Calculated properties

At the r²SCAN+D4 level, Ga₅NP₄ in I4̄ (remark: doubtful: it includes the strain energy of another functional's geometry) shows a formation energy of -0.48 eV/atom.
At the SevenNet-l3i5 (machine-learned potential) level, S-site Cl (Cl_S) (site 3 of 3) in La₃CuSiS₇ in P6₃ (1 of 28 replaced) shows a ΔE_sub of -0.32 eV.
At the PBEsol level, a neutral S interstitial in Zn6S5Se in P1 (36-atom cell) shows a calculated maximum gap around the Fermi energy of 1.232 eV and a calculated gap between the highest occupied and lowest unoccupied levels of 1.232 eV.
According to PBEsol, a neutral Al-on-Zr antisite defect (Al_Zr) in Zr₂TiAl₃ in P6₃/mmc (36-atom supercell) has a D(E) averaged from about 0.4 eV below to about 0.4 eV above EF of 0.880 states/eV per atom.
According to r²SCAN, ScPtGaAl in Cmc2₁ has a formation energy of -1.02 eV/atom.
At the HSE06 level, SrPd₄Si₂(001) in P4₂/mnm (7.5 Å thick) shows a calculated Eg of 0.00 eV.
According to TM, TaWMo₂(010) in Imm2 (9.0 Å thick) has a D(E) averaged from about 0.2 eV below to about 0.2 eV above EF of 0.703 states/eV per atom.
According to PBEsol, a neutral vacant Zn site (Va_Zn) in CrCo₂Zn₂ in I4/mmm (25-atom cell, chemical potentials of the pure elements) has a formation energy E_f of 1.34 eV.
According to PET-OMat-S (machine-learned potential), P-site C (C_P) (next to 2 Pd and 2 Si) in PdSi₂P₃ in Imm2 (1 of 15 replaced) has a ΔE_sub of 1.70 eV.
According to PBEsol, Ta₅Co in C2/m (remark: without LO-TO splitting) has a highest phonon wavenumber at q = 0 (without LO–TO splitting) of 195 1/cm.
At the PBEsol level, Cs-site Ba (Ba_Cs) in CsTe in Pbam (12.5% Ba doping) shows a total magnetization of the cell of 1 μ_B and a maximum atom-resolved spin moment of 0.145 μ_B.
At the r²SCAN level, As substituting for Se (site 2 of 3) in Na2GeSe3 in P21/c (1 in 24) (remark: doubtful) shows a calculated maximum gap around the Fermi energy of 0.925 eV. Experimentally, undoped Na2GeSe3 (P21/c) has a band gap of 2.6 eV (absorption edge in optical transmission).
At the PBEsol level, In₃Ga₂AsSb₄(010) in Cm (8.9 Å thick) shows a calculated Eg^dir of 0.678 eV.
At the GAM level, HgZnS₂(010) in Cm (3.9 Å thick) shows an E_vac − E_CBM of 3.84 eV.
At the r²SCAN level, Ti-site Mg (Mg_Ti) (6-fold site) in Ti₂Co in Fd3̄m (1 of 16 replaced) shows an a-axis length of 11.18 angstrom, a mean dopant-site bond length (CN = 6) of 2.562 angstrom and a relative change in mean atomic volume of 0.370 %.
According to PBEsol+U+SOC, a two-dimensional (2D) nanosheet of NiC₄N₂H₈O₄ in C2/m (1 layer thick) has an E_vac − E_CBM of 2.90 eV.
According to r²SCAN, In substituting for Zn in Mg5Zn4 in I4/mmm (1 in 12) has a D(E) averaged from about 0.4 eV below to about 0.4 eV above EF of 0.322 states/eV per atom.
According to HSE06, ScTiNi(001) in Pnma (7.3 Å thick) has a calculated Eg of 0.00 eV.
According to HSE06, a neutral vacant O site (Va_O) in Sr₂FeTaO₆ in Fm3̄m (30-atom supercell) (remark: not the ground state; doubtful: the run may have ended in a false, metastable or unconverged electronic or spin state) has a calculated gap between the highest occupied and lowest unoccupied levels of 0.000 eV and a maximum atom-resolved spin moment of 4.123 μ_B.
At the r²SCAN level, the (010) surface of La6GeSe5 in C2/m (12.8 Å film) shows a D(E) averaged from about 0.2 eV below to about 0.2 eV above EF of 0.555 states/eV per atom.
At the r²SCAN level, alpha-MoB(100) (7.8 Å thick) shows an average nearest-neighbor distance ⟨dNN⟩ of 2.043 angstrom, a geometric slab thickness excluding atomic radii of 6.253 angstrom and a minimum distance between any two atoms of 1.766 angstrom.
At the TASK level, Ni₂HfGe₂ in I4/mmm shows a D(E) averaged from about 0.2 eV below to about 0.2 eV above EF of 0.486 states/eV per atom.
According to PBEsol, a neutral native S interstitial (Sᵢ) in Y₂CS in R3̄m (28-atom supercell) has a D(E) averaged from about 0.4 eV below to about 0.4 eV above EF of 0.155 states/eV per atom.
At the r²SCAN level, a neutral Ca vacancy in Ca2Zn4GeSi3 in P-4m2 (30-atom cell) shows a D(E) averaged from about 0.4 eV below to about 0.4 eV above EF of 0.218 states/eV per atom.
At the PBEsol level, a slab model of the (110) surface of Cs₂NaTiCl₆ (thickness ~11 Å, Br replacing the outermost Cl atoms) shows a workfunction of 4.03 eV.
According to r²SCAN, a slab model of the (001) surface of Y₅AuTe₄ (thickness ≈ 9 Å, indices referred to the ordered cell, In substituted for the outermost Y) has a calculated Eg of 0.00 eV.
According to r²SCAN+rVV10, a sheet of PbMn2I6 in C2/m (2 layers) has a maximum atom-resolved spin moment of 4.648 μ_B.
According to HISS, Hf₄Sb₂AsP(112̄0) in P3̄m1 (7.6 Å thick) has a D(E) averaged from about 0.2 eV below to about 0.2 eV above EF of 0.390 states/eV per atom.
According to r²SCAN+D3(BJ), Br substituting for Se in a sheet of Pd2Te2SeS (1 in 4) has a ΔE_sub of -0.08 eV.
According to PBEsol, the (010) surface of BaTeSe in Imm2 (11.0 Å film) has a γ_surf of 0.40 J m⁻².
According to PBEsol, Zn₈S₅Te₃ in P3m1 has a calculated gap between the highest occupied and lowest unoccupied levels of 0.164 eV.
According to SevenNet-l3i5 (machine-learned potential), N-site Se (Se_N) in chalcopyrite ZnSnN₂ (1 of 16 replaced) has a ΔE_sub of 0.31 eV.